DFT results

formula, symmetry, system, method, remark, result, expt.
InI, -, sheet, r2SCAN meta-GGA, -, ionisation energy 5.13 eV, -
rocksalt lithium hydride, -, -, HSE06 hybrid DFT, -, calculated bandgap energy 3.98 eV, -
tetragonal La2CuIn, #123, -, MACE-MPA-0 (machine-learned potential), -, formation enthalpy -0.33 eV/atom, -
tetragonal AgAuF4 (silver tetrafluoroaurate), #140, -, SevenNet-l3i5 (machine-learned potential), -, atomic volume 15.8 Å³ per atom, volume = 15.12 Å³/atom (diffraction)
hexagonal Y2ScAlO6, #187, -, GW (G₀W₀@PBE), -, calculated minimum direct band gap 5.468 eV, -
Cr2I2ClBr3, -, "two-dimensional (2D) nanosheet, in-plane εxx = εyy = +1%", HSE06 hybrid DFT, -, maximum site-projected spin moment 3.109 μB, -
tetragonal Fe (iron), #139, -, DFT-LDA, doubtful, atomic volume 9.7 Å³ per atom, "Fe (Im-3m): volume = 11.70 Å³/atom (8 K, diffraction)"
rhombohedral Ga5PAs3Sb, #160, -, GFN1-xTB (tight binding), -, bulk elastic modulus 59 GPa, -
orthorhombic TlGaSTe, #69, -, r2SCAN meta-GGA, -, D(E) averaged from about 0.2 eV below to about 0.2 eV above EF 0.201 states/eV per atom, -
rock-salt CsCl, Fm-3m, -, GGA-PBEsol, -, atomic volume 41.1 Å³ per atom, volume = 43.24 Å³/atom (diffraction)
Ta3TiC4, Pmmm, +1.5% uniaxial strain along [010], GGA-PBE, -, E_strain 4.845 meV/atom; stress along the uniaxial loading direction (positive for tension) 9.385 GPa, -
SrAl2Si2, P-3m1, -, optB86b-vdW, -, calculated bandgap energy 0.00 eV, -
SrGaAlTe4, I222, -, MACE-MPA-0 (machine-learned potential), -, min. optical phonon freq. at Γ (imag. as negative) 28.88 cm^-1, -
NiAsSe, P213, at 8 GPa, DFT-LDA, -, D(E) averaged from about 0.4 eV below to about 0.4 eV above EF 0.465 states/eV per atom, -
orthorhombic Al2PAs, #31, -, GGA-PBEsol, -, min. optical phonon freq. at Γ (imag. as negative) 71.62 cm^-1; average electronic part of the relative permittivity 8.989; directionally averaged long-wavelength refractive index 2.998, -
tetragonal WMoS6, #123, -, GGA-PBEsol, -, D(E) averaged from about 0.2 eV below to about 0.2 eV above EF 0.619 states/eV per atom, -
rhombohedral CdZn5O6, #146, at the lattice parameters of MgZn5O6, HSE06@PBE, -, calculated minimum direct band gap 2.261 eV, -
orthorhombic Co3NiSi8, #47, uniaxial strain ε = +2% along [001], PW91, -, D(E) averaged from about 0.4 eV below to about 0.4 eV above EF 0.278 states/eV per atom, -
orthorhombic Ag5AuSn2, #25, -, PET-OMAD-S (machine-learned potential), without LO-TO splitting, ω_max(Γ) 154 cm^-1, -
cubic Pt (platinum), #229, -, GGA-PBE, -, atomic volume 15.8 Å³ per atom, Pt (Fm-3m): volume = 15.08 Å³/atom (diffraction)
GeTe, Pnma, -, rVV10, -, ΔE relative to the B1 phase -5.41 meV/atom, -
rhombohedral Si6C, #160, uniaxial strain ε = -0.75% along [11-20], GFN1-xTB (tight binding), -, atomic volume 18.9 Å³ per atom, -
cubic Sr2HfZrO6, #225, -, r2SCAN+rVV10, -, electron band mass 0.50 m₀, -
rhombohedral AlIn3O6, #148, ordered R3 structure with 12% unlike-atom pairs, SevenNet-0 (machine-learned potential), -, formation enthalpy -1.89 eV/atom, -
Cd2As3I, C2/c, +3% biaxial strain in the (001) plane, PET-OMat-S (machine-learned potential), -, atomic volume 29.4 Å³ per atom, unstrained Cd2As3I (C2/c): volume = 26.35 Å³/atom (diffraction)
hexagonal NbWS4, #187, -, rev-vdW-DF2, -, formation enthalpy -1.08 eV/atom, -
rhombohedral Cd2SeTe, #160, -, GGA-PBEsol, -, min. optical phonon freq. at Γ (imag. as negative) 30.56 cm^-1, -
orthorhombic CdHgH2F2, #65, -, PBE+D3(BJ), -, calculated density 6.773 g/cm^3; average nearest-neighbor distance ⟨dNN⟩ 2.082 Å; a 6.403 Å; lattice parameter b 8.221 Å; lattice parameter c 3.289 Å; average distance from the Hg site to its 6 nearest neighbors 2.195 Å, -
rhombohedral VCr3O6, #146, -, PBE+U, -, maximum site-projected spin moment 2.940 μB, -
Cs2PbO3, Cmcm, +3% biaxial strain in the (001) plane, GGA-PBEsol, -, average in-plane stress (tensile positive) 2.211 GPa, -
rhombohedral Cr2Se3, R-3, +1.2% biaxial strain in the (0001) plane, r2SCAN meta-GGA, doubtful, D(E) averaged from about 0.2 eV below to about 0.2 eV above EF 0.069 states/eV per atom; spin polarization P close to the Fermi level 90.36 %, -
CdI2-type platinum diselenide, -, uniaxial strain ε = -1% along [0001], PBE+D3(BJ), -, min. optical phonon freq. at Γ (imag. as negative) 160.0 cm^-1, -